Simulation summary

HSE06 with spin-orbit coupling run on Cs2Hg6S7 in P42nm, tetragonal, on the r2SCAN+rVV10 structure finished: theoretical E_gap = 1.52 eV [observed: band gap = 1.63 eV (single crystal, direct, undoped)]
r2SCAN run on halite (ClNa) finished: volume per atom = 21.9 Å³ per atom [observed: volume = 21.99 Å³/atom (293 K, diffraction)]
optB88-vdW run on zinc-blende InSb in F-43m finished: formation energy per atom = -0.10 eV atom⁻¹ [observed: formation enthalpy = -30.5 kJ/mol (298.15 K)]
PBE0 run on H3O6RbSe2 in P212121, orthorhombic finished: volume per atom = 14.7 Å³ per atom [observed: volume = 13.74 Å³/atom (diffraction)]
PBEsol run on AlCl3 in C2/m, monoclinic finished: volume per atom = 24.2 Å³ per atom [observed: volume = 22.09 Å³/atom (diffraction)]
G₀W₀@r²SCAN run on CsInCl3 in I4/m, on the r2SCAN+rVV10 structure finished: theoretical E_gap = 3.57 eV [observed: optical gap = 3.0 eV (charge-ordered distorted double perovskite, 300 K, optical absorbance)]
mBJ run on NaSb in P21/c, on the r2SCAN+rVV10 structure finished: theoretical E_gap = 0.89 eV [observed: band gap = 0.82 eV]
PBE run on Sc5Ga3 in P63/mcm finished: net spin moment = 0.00 μ_B/atom
DD-RSH-CAM with spin-orbit coupling run on P2Pd3S8 in P-3m1, trigonal, on the r2SCAN+rVV10 structure finished: theoretical minimum direct band gap = 3.47 eV
optB86b-vdW run on CsCl-type CsI in Pm-3m (remark: without LO-TO splitting) finished: highest optical phonon frequency at Γ = 64 1/cm [observed: highest zone-centre phonon = 63.7 cm⁻¹ (give or take 1.7)]
rVV10 run on Rh3Th in Pm-3m, cubic finished: net spin moment = 0.00 μ_B/atom
r2SCAN run on I3PbTl in Cmcm, orthorhombic finished: formation energy per atom = -0.77 eV atom⁻¹
PBE run on kagome Bi5CsTi3 finished: volume per atom = 32.5 Å³ per atom
rVV10 run on tetragonal BaO4W finished: compression modulus = 65 GPa [observed: bulk modulus = 52 GPa (scheelite, 300 K, powder x-ray diffraction under pressure)]
HSEsol run on ErFeO3 in Pnma, orthorhombic (remark: 4f levels left out) finished: theoretical E_gap = 3.54 eV [observed: ErFeO3 (Pnma): band gap = 2.1 eV (nanostructure)]
HSE06 run on MgZn2-type HfMn2 finished: volume per atom = 18.2 Å³ per atom [observed: volume = 14.79 Å³/atom (diffraction)]
PBEsol run on P-phase NaNbO3 finished: length of lattice vector a = 5.500 Å, b = 5.566 Å, unit-cell parameter c = 15.488 Å [observed: a = 3.915 Å (perovskite, on the paper's own axes)]
HISS run on B3Ba6BiS12 in P21/c, monoclinic, on the r2SCAN+rVV10 structure finished: theoretical minimum direct band gap = 3.83 eV
optB86b-vdW run on NZP-type O12P3RbTi2 finished: compression modulus = 118 GPa [observed: bulk modulus = 104 GPa (R-3c, single crystal, high-pressure single-crystal XRD)]
vdW-DF-cx run on A15 Mo3Si in Pm-3n, cubic finished: aggregate shear modulus = 137 GPa, polycrystalline elastic modulus E = 350 GPa, polycrystalline Poisson's ratio ν = 0.280, elastic stiffness c11 = 499 GPa, elastic stiffness c12 = 149 GPa, elastic stiffness c13 = 149 GPa [observed: Young's modulus = 294.2 GPa (293 K), C11 = 505 GPa (single crystal, nanoindentation)]
r2SCAN run on La2O6S in C2/c, monoclinic finished: volume per atom = 13.7 Å³ per atom
B3LYP run on cubic Laves phase Fe2Lu finished: μ_spin(Lu) = 0.58 μ_B, μ_spin(Fe) = 2.70 μ_B [observed: ordered moment = 1.67 μB (for Fe, polarized neutron scattering)]
HSE06+D3 run on half-Heusler HfNiSn in F-43m finished: theoretical E_gap = 0.50 eV [observed: band gap = 0.22 eV (half-Heusler, approximate, undoped)]
PBE+U run on CrS in C2/c, monoclinic finished: μ_spin(Cr) = 3.44 μ_B [observed: ordered moment = 3.4 μB (for Cr, 77 K)]
BEEF-vdW run on Br3CsMn in P63/mmc, hexagonal finished: volume per atom = 36.0 Å³ per atom [observed: volume = 32.76 Å³/atom (diffraction)]
PBE run on AlNiY in P-62m, hexagonal finished: formation energy per atom = -0.61 eV atom⁻¹
PBE+U run on RbFeMo2O8 in P-3m1 finished: volume per atom = 18.7 Å³ per atom
revPBE run on Tl2Te in C2/c (remark: it relaxed far from the starting structure) finished: length of lattice vector a = 16.722 Å, b = 9.409 Å, unit-cell parameter c = 33.510 Å, β angle = 96.49 degrees
PBEsol run on BaCu2GeS4 in P3121, trigonal finished: formation energy per atom = -0.86 eV atom⁻¹
BLYP run on Ag8Se6Sn in Pmn21, orthorhombic (remark: it relaxed far from the starting structure) finished: formation energy per atom = -0.18 eV atom⁻¹ [observed: formation enthalpy = -320 kJ/mol, or -0.221 eV per atom (from the EMF of concentration cells)]
PBEsol run on BaNaO9P3 in P212121, orthorhombic finished: formation energy per atom = -2.50 eV atom⁻¹
vdW-DF2 run on rhombohedral B4C in R-3m finished: length of lattice vector a = 5.681 Å, unit-cell parameter c = 12.166 Å [observed: a = 5.631, c = 12.144 Å (rhombohedral)]